DFT results

## BaPbMnO4 (Fmm2), on the lattice of BaCaMnO4
DFT (PBEsol) results
remark: doubtful: it relaxed to a cell whose proportions differ from the given one's by over 8%
directionally averaged hole effective mass (harmonic mean): 0.926 mₑ
highest spin magnetic moment among all atomic sites: 2.474 μB

## Nb1 O4 Rb3 (I-42m, #121), +4.5% biaxial strain in the (100) plane, other dimensions held
DFT (PBEsol) results
theoretical Eg (direct): 3.127 eV

## Ba1 Ca1 Sr4 (Amm2, #38)
hybrid DFT (HSE06) results
theoretical bandgap energy: 0.0 eV

## Cu1 Pb1 Y1 (P63/mmc, #194)
DFT (r2SCAN) results
average volume per atom: 23 A^3/atom

## B6 La1 Ru12 (R-3m, #166)
OFR2 results
mean density of states in a window of roughly ±0.4 eV centred on EF: 0.752 states/eV per atom

## ordered Rb1.5Na0.5AuP (Pm, #6)
DFT (r2SCAN) results
ΔEf: -0.5 eV per atom

## Ca1 Mn2 O5 (Pmmn, #59), +2% uniaxial strain along [001]
DFT (PBEsol) results
theoretical Eg (direct): 0.637 eV

## Co1 Ni2 Pt1 (I-4m2, #119)
DFT (r2SCAN) results
lattice constant a: 3.635 Å
unit-cell parameter c: 7.241 Å
density: 12.89 g/cm³
⟨dNN⟩: 2.565 Å

## TaPt6Ga (Amm2)
DFT (r2SCAN) results
average volume per atom: 15 A^3/atom

## Rh1 Sc5 Zn4 (P4/mmm, #123)
DFT (LDA) results
mean density of states in a window of roughly ±0.2 eV centred on EF: 0.893 states/eV per atom

## MgZn5Se2Te4 (P3m1)
DFT (PBEsol) results
average volume per atom: 27 A^3/atom

## Hg1 Se1 (P3221, #154)
PET-MAD-S 1.6 (machine-learned potential) results
average volume per atom: 28 A^3/atom
expt.: Hg1 Se1 (F-43m): volume = 28.07 Å³/atom (diffraction)